Calculated properties

compound	space group	observed	functional	remark	calculated band gap [eV]
CdSc₂O₄	Pnma, No. 62	-	DFT-HSE06	-	4.29
MgZrN2	R-3m	-	DFT-r2SCAN	-	1.44
Hf₂NbAl	Cmcm, No. 63	-	DFT-r2SCAN	-	0.00
Tl₂HgSiSe₄	I4̄2m, No. 121	-	DFT-HSE06	-	1.32
Tm₂Si₉B₃₆C	Cm, No. 8	-	DFT-HSE06	4f levels left out	1.88
LuGa(BO3)2	R-3	-	DFT-r2SCAN	-	5.59
AgIn₁₆Nb₁₅O₄₈	P1, No. 1	-	DFT-HSE06	-	0.00
SrHf₄N₆	Cmcm, No. 63	-	DD-r2SCANH with spin-orbit coupling	-	1.52
MnRh₄In₃	P4/mmm, No. 123	-	r2SCAN+rVV10	-	0.00
YBi3Ta12O36	Cm	-	r2SCANh	-	4.27
orthorhombic SrPbO₃	Pnma, No. 62	band gap = 1.76 eV (optical)	DFT-HSE06	-	1.43
Ag3SeF2	P21/c	-	DFT-HSE06	-	1.04
Mg2Rh3Bi	P-3m1	-	DFT-r2SCAN	-	0.00
Ag₂CdSnSe₂S₂	C2, No. 5	-	DFT-HSE06	-	1.02
Cd₂ZnTe₂Se	Imm2, No. 44	-	DD-r2SCANH with spin-orbit coupling	-	1.54
Mn₂Ni	I4/mmm, No. 139	-	DFT-r2SCAN	-	0.00
Mg₅Se₄S	Immm, No. 71	-	DD-RSH-CAM with spin-orbit coupling	-	3.11
KBiS2	R-3m	band gap = 1.55 eV (powder, diffuse reflectance)	DFT-HSE06	-	2.14
Ca₇PbZr₈(BO₃)₁₆	R3̄, No. 148	-	PBE0	-	6.22
Nb₃GaN	Cmcm, No. 63	-	DFT-HSE06	-	0.00
MoO(SO₄)	P1̄, No. 2	-	DFT-HSE06	-	2.16
La3AcO4Cl4	Pmm2	-	DFT-HSE06	-	5.66
Ba3(PO4)2	R-3m	-	DFT-HSE06	-	7.00
Fe₃GaGe₂	P6/mmm, No. 191	-	DFT-r2SCAN	-	0.00